Compound	Symmetry	System	Method	Remark	top zone-centre optical mode [cm-1]	measured
SiWS5	I4mm	-	PET-OMAD-S (machine-learned potential)	without LO-TO splitting	500	-
ordered Sn0.2Si0.8C	R3m, #160	at 6 GPa	GFN1-xTB (tight binding)	without LO-TO splitting	913	-
tantalum(V) oxide	Cmmm, #65	+0.75% biaxial strain in the (001) plane	revPBE	without LO-TO splitting	782	-
Ru2NiSi6	Immm, #71	-	MACE-MPA-0 (machine-learned potential)	without LO-TO splitting	413	-
filled skutterudite NaCo4Sb12	-	-	PET-OMat-S (machine-learned potential)	without LO-TO splitting	240	-
HgF2	Fm-3m	at 5 GPa	GGA-PBEsol	without LO-TO splitting	261	-
HfMoSi2	Pmm2, #25	-	GGA-PBEsol	without LO-TO splitting	398	-
W3Ag	P2/m	-	PET-MAD-S 1.6 (machine-learned potential)	without LO-TO splitting	205	-
Ti2TaCo3	Cm, #8	-	EAM (force field)	without LO-TO splitting	334	-
ruthenium monosilicide	P2_13, #198	on the lattice of CoSi	GGA-PBEsol	without LO-TO splitting	579	-
ZnSiN2	P3m1	-	GGA-PBEsol	without LO-TO splitting	1000	-
CaLaTi2O6	Fm-3m, #225	-	GGA-PBE	without LO-TO splitting	777	-
SnSi5C6	P3m1, #156	-	GFN1-xTB (tight binding)	without LO-TO splitting	880	-
RuCu	P4/mmm	-	MACE-MPA-0 (machine-learned potential)	without LO-TO splitting	220	-
rock-salt AgCl	Fm-3m	-3% biaxial strain in the (110) plane	GGA-PBE	without LO-TO splitting	132	unstrained AgCl (Fm-3m): highest zone-centre phonon 119 cm⁻¹ (25 K, far-infrared reflection)
zincblende Si0.5Ge0.5	F-43m, #216	+1.5% biaxial strain in the (001) plane, other dimensions held	SevenNet-0 (machine-learned potential)	without LO-TO splitting	326	Si0.5Ge0.5 (diamond-type random alloy, Fd-3m): highest zone-centre phonon 490 cm⁻¹ (film, 300 K, Raman scattering)
lonsdaleite (carbon)	P6_3/mmc, #194	+2% biaxial strain in the (0001) plane, other dimensions held	GGA-PBEsol	without LO-TO splitting	1267	unstrained C (diamond, Fd-3m): highest zone-centre phonon 1332.3 cm⁻¹ (Raman)
hcp metallic silver	-	+3% biaxial strain in the (0001) plane, other dimensions held	GGA-PBEsol	without LO-TO splitting	160	-
tetragonal thallium monosulfide	I4/mcm, #140	on the lattice of TlSe	GGA-PBE	without LO-TO splitting	272	-
germanium(II) iodide	-	sheet	GGA-PBE	without LO-TO splitting	173	-
Mg2Sb	Fm-3m, #225	-	GGA-PBEsol	without LO-TO splitting	187	-
ordered Cd0.5Hg0.5Cl2	C2/m, #12	-	r2SCAN+D3(BJ)	without LO-TO splitting	226	-
MoPtTe4	P-6m2, #187	-	DFT-LDA	without LO-TO splitting	270	-
ordered MgS0.5Se0.5	P-4m2, #115	-1% uniaxial strain along [110]	GGA-PBEsol	without LO-TO splitting	328	-
gallium monoarsenide	F-43m, #216	on the lattice of GaP	r²SCAN	without LO-TO splitting	306	unstrained GaAs (F-43m): highest zone-centre phonon 269.1 cm⁻¹ (polycrystal, 295 K, micro-Raman)
3R-WS2	R3m	-3% biaxial strain in the (0001) plane	PBE+D3(BJ)	without LO-TO splitting	444	unstrained WS2 (P63/mmc): highest zone-centre phonon 438.3 cm⁻¹ (powder, 300 K, infrared reflectance)
L12 LiAl3	-	-	r²SCAN	without LO-TO splitting	377	-
Sn3GeC2	Imm2	-	PET-MAD-S 1.6 (machine-learned potential)	without LO-TO splitting	653	-
molybdenum(IV) sulfide	-	sheet	PET-OMat-S (machine-learned potential)	without LO-TO splitting	460	-
CaCu5-type SrCu5	P6/mmm	-3% biaxial strain in the (0001) plane, other dimensions held	PET-OMAD-S (machine-learned potential)	without LO-TO splitting	266	-
PtInSn	F-43m, #216	-	GGA-PBEsol	without LO-TO splitting	138	-
MgInAlO4	R3m, #160	at 1.5 GPa	GGA-PBE	without LO-TO splitting	695	-